Computed values

crystal & space group & case & theory & result & experimental value \\
\hline
YBi$_{7}$Mo$_{4}$O$_{24}$ & P1 & - & r2SCAN & enthalpy of formation -1.92 eV atom⁻¹ & - \\
CaCu2O2 & Pnma & element: Ca & r2SCAN+U, harmonic & minimum Γ-point optical phonon frequency using r2SCAN with a Hubbard U correction (imaginary modes negative) 53 cm-1; highest zone-centre mode frequency from r²SCAN+U, neglecting LO–TO splitting 632 cm-1; wavenumber of the softest cell-doubling mode from r²SCAN+U (negative when imaginary) 38 cm-1; largest imaginary phonon frequency (r2SCAN+U, reported as negative, 0 if none) 0 cm-1; upper limit of the r²SCAN+U phonon spectrum 657 cm-1; mean phonon wavenumber at the r²SCAN+U level 271 cm-1 & - \\
MnFeCoAl$_{2}$B$_{2}$ & P2/m & - & r2SCAN & volume 9.8 Å³/atom & - \\
ZnSb$_{2}$ & P4$_{1}$2$_{1}$2 & temperature: 600, bands: hse06, carriers: electrons, doping: 19 & AMSET without the carriers' screening of phonons (r2SCAN's bands fitted to HSE06's, with spin-orbit coupling) & inverse electron lifetime due to polar phonons in the impurity-free crystal at 600 K 13.7 per ps; Seebeck coefficient calculated with AMSET at 600 K and an electron concentration of 10¹⁹ cm⁻³ -486 μV/K & - \\
BaGe$_{4}$O$_{9}$(02-21) slab & P321 & - & r2SCAN & surface energy γ 1.13 J/m^2 & - \\
ScAlO$_{3}$ & R-3 & - & G0W0 from r2SCAN, with spin-orbit coupling where it matters, averaged at 300 K, over all directions & average effective mass of holes in one-shot GW 3.02 m_e & - \\
AgNiVO$_{4}$ & Pnma & - & r2SCAN+U & K$_{0}$ 120 GPa & - \\
Pd$_{3}$Pb$_{2}$Sb & P6$_{3}$/mmc & - & r2SCAN, intrinsic part, bands filled at 300 K & spin Hall conductivity σ$_{SH}$ from the r2SCAN meta-GGA 277 ħ/e S/cm; r²SCAN intrinsic SHC for a spin current polarized along its flow direction 318 ħ/e S/cm & - \\
Sr$_{2}$Pd(100) slab & Pnma & - & r2SCAN & workfunction 2.62 eV & - \\
Zn$_{2}$InOF$_{5}$ & Pmn2$_{1}$ & - & r2SCAN+rVV10 & K$_{0}$ 105 GPa & - \\
LiNbWO$_{6}$ & R3 & - & r2SCAN & volume 11.7 Å³/atom & LiNbWO6 (P-421m): volume 11.29 Å³/atom (diffraction) \\
SrBrCl & Pnma & - & r2SCAN & volume 27.6 Å³/atom & - \\
YAuO$_{2}$ & R-3m & - & r2SCAN & crystal density 8.00 g cm⁻³; formation energy ΔE$_{cp}$ relative to the most competing phases 60 meV atom⁻¹; cohesive energy per atom 5.75 eV atom⁻¹ & - \\
MgWO$_{4}$ & C2/m & - & r2SCANh & enthalpy of formation -2.60 eV atom⁻¹ & MgWO4 (P2/c): formation enthalpy -1518 kJ/mol \\
MoAl$_{3}$ & Immm & - & r2SCAN & crystal density 4.92 g cm⁻³; formation energy ΔE$_{cp}$ relative to the most competing phases 44 meV atom⁻¹; cohesive energy per atom 4.42 eV atom⁻¹; DOS(E$_{F}$) 0.33 per eV per atom & - \\
Sr$_{2}$(NO$_{3}$)(OH)$_{3}$ & P-62m & - & r2SCAN & magnetization M 0.00 μ_B/atom & - \\
LiTi$_{2}$N$_{3}$(011) slab & Immm & - & r2SCAN & surface energy γ 1.22 J/m^2 & - \\
(NH4)3CsGe4Br12 & R3 & - & HSE06 & calculated band gap E$_{g}$ 2.06 eV & - \\
LaPdSi$_{3}$ & I4mm & spin-orbit: if heavy & linear response in r2SCAN & electron-phonon mass enhancement parameter λ 0.42 & electron–phonon coupling constant 0.51 (polycrystal, by McMillan's formula, from Tc and Debye temperature) \\
Ti$_{2}$SiC & P6$_{3}$/mmc & - & r2SCAN & magnetization M 0.00 μ_B/atom & - \\
KGa$_{3}$Al$_{2}$SnP$_{6}$ & P3m1 & - & HSE06 & phonon thermal conductivity in the direction of highest conductivity at room temperature from HSE06 Boltzmann transport calculations 17.89 W/(m·K) & - \\
CuScGaF7 & P-1 & - & r2SCAN+D4 & magnetization M 0.00 μ_B/atom & - \\
TiNb$_{3}$O$_{6}$ & R-3 & - & HSE06 & optical dielectric constant 7.38; frequency of the lowest-lying optic mode at the zone centre 146 cm-1; wavenumber of the highest vibrational mode at the Brillouin zone center with TO–LO splitting 790 cm-1 & - \\
Zn$_{3}$BeS$_{4}$ & I-42m & - & r2SCAN & crystal density 3.81 g cm⁻³; formation energy ΔE$_{cp}$ relative to the most competing phases 12 meV atom⁻¹; cohesive energy per atom 3.53 eV atom⁻¹ & - \\